First-principles data

PBE0@PBE run on antifluorite lithium telluride (space group Fm-3m, cubic), +2.25% uniaxial strain along [001] finished: computed lowest direct bandgap = 4.482 eV
PBEsol run on Ni2GaSb (space group Pmn21) finished: longest Sb–neighbour distance in the first coordination sphere = 2.593 Å
WC run on B3 zinc(II) oxide, -1.5% biaxial strain in the (110) plane finished: lowest zone-center optical phonon frequency (negative if imaginary) = 390.8 cm⁻¹
PBEsol run on tetragonal AlSb (aluminum antimonide) (space group P4/mmm, tetragonal) finished: density of states N(E) averaged over approximately EF ± 0.2 eV = 0.530 states/eV per atom, mean Fermi velocity ⟨vF⟩ = 12.95 10⁵ m/s
PBE run on Sb₂SeTe₂, atomically thin sheet, +1% uniaxial strain along a shortest lattice vector (remark: doubtful) finished: direction-averaged hole mass mh (harmonic mean) = 0.235 m₀
PBE run on Ni2NH (space group P-4m2), at 4 GPa finished: V/N = 8.2 Å3/atom
PBEsol run on SnGeO4 (space group P321), at 2 GPa finished: direction-averaged hole mass mh (harmonic mean) = 1.150 m₀
PBE run on ZrVSe₂Te₂, atomically thin sheet (remark: doubtful) finished: ΔHf = -0.80 eV per atom
PBEsol run on cubic Ba₂ZrRuO₆ (space group Fm-3m, cubic), at 1.5 GPa finished: density of states N(E) averaged over approximately EF ± 0.2 eV = 0.255 states/eV per atom, spin polarisation near the Fermi level = -86.72 %, maximum site-projected spin moment = 1.366 μ_B
PBE run on tetragonal LaBiSc₂O₆ (space group P4/mmm, tetragonal) finished: volumetric mass density = 6.540 g/cm^3, nearest-neighbor distance averaged over all atoms = 2.204 Å, a = 4.077 Å, unit-cell edge length c = 8.155 Å, mean distance d_avg of the 6 nearest atoms from the Sc site = 2.039 Å
PBE run on MgSnS₂, atomically thin sheet finished: computed lowest direct bandgap = 1.779 eV
PBE run on tetragonal Sr₂HfSnSe₆ (space group P4/mmm, tetragonal), at 2.5 GPa finished: V/N = 28.5 Å3/atom
PBEsol run on Sm2O3 (space group P-3m1) finished: magnetization M = 2.00 Bohr magnetons per atom
LDA run on tetragonal Pb₂FeNbO₆ (space group P4/mmm, tetragonal), +1.6% uniaxial strain along [001], other dimensions held finished: density of states N(E) averaged over approximately EF ± 0.2 eV = 0.316 states/eV per atom, spin polarisation near the Fermi level = -45.18 %, maximum site-projected spin moment = 3.043 μ_B [measured: unstrained PbFe0.5Nb0.5O3 (alloy, rhombohedral perovskite, R3): ordered moment = 0.8 μB (polycrystal, for Fe, 77 K, neutron diffraction)]
PW91 run on trigonal CdZnS₂ (space group P3m1, trigonal), on the lattice of CdZnSe2 finished: direction-averaged hole mass mh (harmonic mean) = 0.340 m₀
PET-MAD-S 1.6 (machine-learned potential) run on hexagonal TaNbN₂ (space group P-6, hexagonal), +3% biaxial strain in the (0001) plane finished: elastic strain energy = 39.03 meV atom⁻¹, average of the two in-plane principal stresses (tension taken as positive) = 17.55 GPa
PBEsol run on monoclinic PtCuAl₂ (space group P2₁, monoclinic), +3.6% shear strain between [100] and [010] finished: nearest-neighbor distance averaged over all atoms = 2.526 Å, shortest Cu–neighbor distance in the first coordination shell = 2.515 Å, longest Cu–neighbour distance in the first coordination sphere = 3.098 Å
PBE run on Cs4RhAuC4 (space group P-3m1) finished: computed lowest direct bandgap = 0.924 eV
PET-OMat-S (machine-learned potential) run on MoTiN2 (space group P4/mmm) finished: lowest zone-center optical phonon frequency (negative if imaginary) = -287.2 cm⁻¹
SevenNet-0 (machine-learned potential) run on orthorhombic Ir₂NiRuAl₄ (space group Cmmm, orthorhombic) finished: isotropic shear modulus μ (Hill approximation) = 42.34 GPa, Young's modulus (Voigt–Reuss–Hill average) = 118.7 GPa
PBE+D3(BJ) run on hexagonal TiMo₃S₈ (space group P-6m2, hexagonal) finished: V/N = 17.5 Å3/atom
PBE0 run on anatase-type zirconium dioxide (space group I4₁/amd, tetragonal) finished: computed lowest direct bandgap = 6.637 eV [measured: ZrO2 (monoclinic, P21/c): smallest direct gap = 5.3 eV (electron energy loss spectroscopy)]
PBE+D3(BJ) run on Ag3Cl2F (space group I4/mmm) finished: computed lowest direct bandgap = 2.099 eV
PBE run on HfSnSe4, sheet, -2% uniaxial strain along a shortest lattice vector finished: a = 3.678 Å, unit-cell edge length b = 6.804 Å, nearest-neighbor distance averaged over all atoms = 2.694 Å, vertical distance between the top and bottom atoms = 3.219 Å, shortest Se–neighbor distance in the first coordination shell = 2.676 Å, longest Se–neighbour distance in the first coordination sphere = 2.817 Å
PBEsol run on Sn₂GeSe₆, atomically thin sheet, +6% biaxial strain in its plane finished: nearest-neighbor distance averaged over all atoms = 2.665 Å, vertical distance between the top and bottom atoms = 2.972 Å, shortest Sn–neighbor distance in the first coordination shell = 2.770 Å, longest Sn–neighbour distance in the first coordination sphere = 2.770 Å
PBEsol run on Li2CdSi (space group P-6m2) finished: ΔHf = 0.29 eV per atom
LDA run on rhombohedral GaAlO₃ (space group R-3, rhombohedral) finished: me* = 0.31 m₀
LDA run on trigonal GaAl₅P₃As₃ (space group P3m1, trigonal) (remark: doubtful: it includes the strain energy of another functional's geometry) finished: ΔHf = -0.52 eV per atom
LDA run on trigonal Al₃AsSb₂ (space group P3m1, trigonal) (remark: without LO-TO splitting) finished: highest phonon wavenumber at q = 0 (without LO–TO splitting) = 362 cm⁻¹
r²SCAN run on monoclinic InGa₄Al₃N₈ (space group Cm, monoclinic) finished: me* = 0.21 m₀
Vashishta (force field) run on 19H-silicon carbide (space group P3m1, trigonal), -1.2% biaxial strain in the (0001) plane finished: V/N = 10.1 Å3/atom [measured: unstrained SiC (P3m1): volume = 10.34 Å³/atom (diffraction)]
PBE run on rhombohedral SrCaO₂ (space group R-3m, rhombohedral), at 4 GPa finished: a = 3.497 Å, unit-cell edge length c = 17.18 Å, volumetric mass density = 4.372 g/cm^3, nearest-neighbor distance averaged over all atoms = 2.452 Å